{"formula": "BiSBr", "sg": "Pnma", "xc": "r2SCAN+D4", "volume [Å³/atom]": 31.1, "lab value": "volume 26.00 Å³/atom (diffraction)"}
{"formula": "Li₂Ti₆O₁₃", "sg": "C2/m", "xc": "r2SCAN+rVV10", "net magnetic moment [μB/atom]": 0.00}
{"formula": "MgTi₂O₃", "sg": "R3̄m", "case": "temperature: 300", "xc": "Boltzmann equation in PET-MAD (on a structure that the potential relaxed and DFT didn't)", "free path beyond which half of the heat is carried at 300 K by the Boltzmann equation in a learned potential [nm]": 20.9}
{"formula": "Ac₃Cu₂Ge₄", "sg": "C2/m", "xc": "DFT (r2SCAN)", "formation energy [eV/atom]": -0.75}
{"formula": "Ag₂BiInS₄", "sg": "P2/m", "xc": "DFT (r2SCAN)", "net magnetic moment [μB/atom]": 0.00}
{"formula": "CuZnPS₄", "sg": "I4̄", "case": "temperature: 300, carriers: holes, doping: 19", "xc": "AMSET in r2SCAN with spin-orbit coupling", "mobility of holes at 300 K by AMSET [cm²/(V s)]": 18, "Seebeck coefficient with 10¹⁹ holes per cm³ at 300 K by AMSET [μV/K]": 362, "peak power factor with holes at 300 K by AMSET [μW/(cm K²)]": 9.4}
{"formula": "LiSbO₃", "sg": "R3c", "xc": "DFT (r2SCAN)", "calculated band gap [eV]": 2.79}
{"formula": "Ba₆PdPt", "sg": "P312", "xc": "DFT (r2SCAN)", "share of sunlight that a flat surface absorbs [%]": 47, "plasmonic quality −ε1/ε2 at 633 nm": 0.71, "reflectance at 633 nm [%]": 59, "transmittance of daylight through a film 10 nm thick [%]": 55}